HfSi2O6 in C222, #21 by rev-vdW-DF2 (remark: doubtful: it includes the strain energy of another functional's geometry) -> enthalpy of formation -3.08 eV atom⁻¹
zinc cadmium telluride ZnCd5Te6 in P31m, #157 by PBEsol -> CBM effective mass 0.06 m0
NaHgP in P4/nmm by PBEsol (remark: doubtful) -> DOS within ~0.2 eV of E_F 0.074 states/eV per atom
CoGa3 in P42/mnm, -1.5% uniaxial strain along [001], other dimensions held by LDA (remark: doubtful: the average over energy may be far from the value at the Fermi level itself, and can even change the other way) -> DOS within ~0.4 eV of E_F 0.323 states/eV per atom
cubic BaSnO3 in Pm-3m, #221, -1.5% uniaxial deformation along [001] by PBE -> crystallographic density D_x 6.944 g cm⁻³, mean nearest-neighbour distance 2.253 Å, shortest Sn nearest-neighbour distance 2.061 Å, longest Sn bond length in the first coordination shell 2.100 Å, average transverse strain 0.352 %; vs measured: unstrained BaSnO3 (Pm-3m): density = 7.24 g/cm³
tantalum niobium carbide TaNbC2 in R-3m, #166 by TPSS -> DOS within ~0.2 eV of E_F 0.345 states/eV per atom, ⟨v_F⟩ 7.421 10⁵ m/s
NbVS3Te in P3m1, #156 by r2SCAN -> DOS within ~0.2 eV of E_F 0.387 states/eV per atom, spin polarisation of the electronic states near the Fermi level 53.48 %, maximum spin magnetic moment on a single atom 0.902 μB
HfTi3C3N in R3m, #160, -1.5% equibiaxial strain in (0001), other strain components zero by LDA -> calculated energy gap 0.00 eV
manganese magnesium selenide MnMgSe2 in R3m, #160 by MACE-MPA-0 (machine-learned potential) (remark: not the ground state) -> bulk modulus B 45 GPa
Zn2SeTe in R3m, #160, +2% uniaxial deformation along [0001] by HSE06@PBE -> calculated minimum direct band gap 1.281 eV; vs measured: unstrained ZnSe0.5Te0.5 (alloy, F-43m): band gap = 2.12 eV
aluminum arsenide AlAs, -2% uniaxial deformation along [111] by r2SCAN+D4 -> mean atomic volume 22.4 Å3/atom; vs measured: unstrained AlAs (F-43m): volume = 22.67 Å³/atom (diffraction)
cadmium zinc sulfide CdZn4S5 in R3m, #160 by Stillinger-Weber (force field) -> lowest zone-center optical phonon frequency (negative if imaginary) 46.88 cm^-1
B2 NiAl by r2SCAN+rVV10 -> mean atomic volume 11.7 Å3/atom; vs measured: volume = 11.96 Å³/atom (diffraction)
cobalt oxide CoO2, 2D form, +3.2% in-plane uniaxial strain perpendicular to the shortest lattice vector, other dimensions fixed by WC -> magnetization M 0.32 Bohr magnetons per atom
MoWO5 in I4mm by PBEsol -> DOS within ~0.2 eV of E_F 0.404 states/eV per atom
WPBr, 2D form by PBE (remark: doubtful) -> electron affinity χ 5.56 eV
barium tantalum titanium oxide Ba3TaTi2O9 in P4/mmm, #123 by PBE (remark: doubtful) -> maximum spin magnetic moment on a single atom 0.241 μB
CdSnSeTe in P4/mmm, #123 by vdW-DF-cx -> enthalpy of formation -0.39 eV atom⁻¹
Ta2Mo2S5Se3 in Pm, #6, under biaxial strain of -0.5% in the (001) plane by PBE+D3(BJ) -> longest Mo bond length in the first coordination shell 2.550 Å
W4SiGe5 in Imm2, #44 by LAK (remark: doubtful) -> DOS within ~0.2 eV of E_F 0.610 states/eV per atom
tungsten molybdenum oxide WMoO6 in Pmc21, #26 by rev-vdW-DF2 -> CBM effective mass 0.80 m0
SrCuOF in P4/nmm, #129 by revPBE -> enthalpy of formation -2.12 eV atom⁻¹
Bi3SbSe6 in R3m, #160 by LDA -> c44 35.19 GPa, Poisson's ratio (Voigt–Reuss–Hill average) 0.245
LiAsSe2 in C2/m by PBEsol -> elastic Debye temperature θ_D 240.2 K
intermetallic Ag2AuSn in F-43m, #216, cell parameters taken from Li2AuSn by PBEsol -> DOS within ~0.2 eV of E_F 0.229 states/eV per atom, ⟨v_F⟩ 10.84 10⁵ m/s
cobalt platinum nickel silicide CoPtNi2Si4 in Pm, #6, +1.6% uniaxial deformation along [100] by PBE -> longest Pt bond length in the first coordination shell 2.809 Å, average transverse strain -0.616 %
TaNbAsP in Imm2, +1% biaxial strain in the (100) plane by PBE -> longest Ta bond length in the first coordination shell 2.646 Å, (100) out-of-plane strain -0.822 %
intermetallic AgCu2Al in Fm-3m, #225 by r2SCAN -> DOS within ~0.2 eV of E_F 0.253 states/eV per atom, ⟨v_F⟩ 13.05 10⁵ m/s
lithium tin oxide Li8SnO6 in R-3, #148 by SevenNet-l3i5+D3(BJ) (machine-learned potential) -> mean atomic volume 8.7 Å3/atom; vs measured: volume = 8.77 Å³/atom (diffraction)
PbSe, sheet by r2SCAN (remark: without LO-TO splitting) -> highest phonon wavenumber at q = 0 (without LO–TO splitting) 178 cm^-1
hafnium titanium vanadium nitride HfTi2V2N5 in R3m, #160, under biaxial strain of -1.6% in the (0001) plane by PBE -> mean atomic volume 9.5 Å3/atom
Gd3CeO4 in Amm2, at 5 GPa by PBE -> magnetization M 3.04 Bohr magnetons per atom